Simulation summary

MgZn₆O₇ [Cm], (001)-plane biaxial strain: +1.5% by PBE => hole mass (harmonic mean over directions) 0.512 m_e, energy relative to the unstrained cell 2.253 meV/atom, mean in-plane stress, positive in tension 2.048 GPa
YSc₂InN₄ [I4̄m2] by PBEsol => volume 12 Å³ per atom
ScGaO3 [R32] by B3LYP+D3(BJ) => calculated band gap 5.7 eV
Na₂LiS₃ [Amm2] by PBE => lattice constant a 5.245 Å, lattice constant b 12.94 Å, lattice constant c 7.468 Å, density 1.954 g/cm³, mean distance to the nearest neighbour 2.472 Å, shortest distance from S to its first shell of neighbours 2.115 Å
3R-tungsten disulfide, uniaxial [0001] strain of +2% by GW (G0W0 from PBEsol) => calculated band gap 1.4 eV [measured: unstrained WS2 (3R, R3m): optical gap 2.07 eV]
GeTiO₃ [Pm3̄m] by SevenNet-0 (machine-learned potential) => bulk modulus 207 GPa
Nb3Te4 [P63/m], -3% uniaxial strain along [1-100] by SevenNet-0 (machine-learned potential) => energy relative to the unstrained cell 4.235 meV/atom, uniaxial stress, positive in tension -1.682 GPa
Ba₂TiTaO₆ [P4/mmm] by PET-OMat-S (machine-learned potential) => volume 14 Å³ per atom
MnSeTe [P21/c] by LAK => calculated band gap 0.0 eV
PtCoGeSi [Pmn2₁] by MACE-MPA-0 (machine-learned potential) => shear modulus (Hill average) 73.91 GPa, Young's modulus (Hill average) 194.2 GPa
Cd₂GeSiO₆ [R3], uniaxial [0001] strain of +1.6% by r2SCAN => volume 11 Å³ per atom
BAlN₂ [P4̄m2], (001)-plane biaxial strain: -1.5% by PBEsol (remark: doubtful) => hole mass (harmonic mean over directions) 0.719 m_e
Ga₃AlN₄ [Pm] by PBE => mean electron effective mass 0.20 electron masses
hcp osmium, (112̄0)-plane biaxial strain: +2% by PBE => volume 15 Å³ per atom [measured: unstrained Os (P63/mmc): volume 13.99 Å³/atom (diffraction)]
BaGa2H2 [P-3m1], +1.5% uniaxial strain along [0001] by PBEsol => lowest optical phonon at the zone centre (negative if imaginary) 98.80 cm⁻¹
WMoTe₄ [P3̄m1], uniaxial [0001] strain of +2% by rev-vdW-DF2 => lattice constant a 3.531 Å, lattice constant c 28.74 Å, density 8.459 g/cm³, mean distance to the nearest neighbour 2.735 Å, shortest distance from Te to its first shell of neighbours 2.733 Å, longest distance from Te to its first shell of neighbours 2.738 Å
HfTaZr2Si4 [Pmmm] by PBE => density of states within about 0.2 eV of the Fermi level 0.516 states/eV per atom
Sr5Bi3 [P63/mcm] by PBEsol => lattice constant a 9.641 Å, lattice constant c 7.409 Å, density 5.931 g/cm³, mean distance to the nearest neighbour 3.360 Å, shortest distance from Bi to its first shell of neighbours 3.311 Å, longest distance from Bi to its first shell of neighbours 4.260 Å [measured: a = 9.63, c = 7.63 Å (Mn5Si3 type, X-ray diffraction), density 5.77 g/cm³ (Mn5Si3 type, X-ray diffraction)]
SnAsSe₃, two-dimensional (2D) nanosheet, +1.2% in-plane uniaxial strain perpendicular to the shortest lattice vector by PBEsol => calculated smallest direct gap 0.694 eV
beryllium carbide [Fm3̄m], uniaxial [110] strain of +1.5% by PBEsol => density 2.452 g/cm³, mean distance to the nearest neighbour 1.864 Å, shortest distance from C to its first shell of neighbours 1.864 Å, longest distance from C to its first shell of neighbours 1.888 Å, mean transverse strain -0.142 % [measured: unstrained Be2C (Fm-3m): density 2.44 g/cm³ (given as specific gravity)]
BaNbMnBi₂ [I4̄m2] by MS2 => calculated band gap 0.0 eV
1T'-TaTe2 [C2/m], -3% uniaxial strain along [100] by PBE+D3(BJ) => volume 25 Å³ per atom [measured: unstrained TaTe2 (C2/m): volume 26.32 Å³/atom (diffraction)]
TiGeO₄ [Cmmm], (001) biaxial strain, ε∥ = +1.6%, ε⊥ = 0 by B3LYP => calculated smallest direct gap 3.053 eV
Mo2O3S3 [C2/m], at 7.5 GPa by PBEsol => density of states within about 0.2 eV of the Fermi level 0.315 states/eV per atom